1. naumannite (Ag₂Se): r2SCAN (remark: without LO-TO splitting) highest zone-center phonon frequency 174 cm-1
2. magnetite (Fe₃O₄) (Fd3̄m), +3% uniaxial strain along [001], other dimensions held: r2SCAN (remark: without LO-TO splitting) highest zone-center phonon frequency 585 cm-1; vs lab value: unstrained Fe3O4 (magnetite, Fd-3m): highest zone-centre phonon 668 cm⁻¹ (single crystal, A1g, highest of the Raman-active modes, polarized Raman)
3. tetragonal Ga₂Hg₂Sr (I4/mmm): HSE12s (remark: without LO-TO splitting) highest zone-center phonon frequency 135 cm-1
4. wurtzite GaN (P63mc), +3% biaxial strain in the (10-10) plane, other dimensions held: Tersoff (force field) (remark: without LO-TO splitting) highest zone-center phonon frequency 728 cm-1; vs lab value: unstrained GaN (P63mc): highest zone-centre phonon 692 cm⁻¹ (300 K, inelastic x-ray scattering)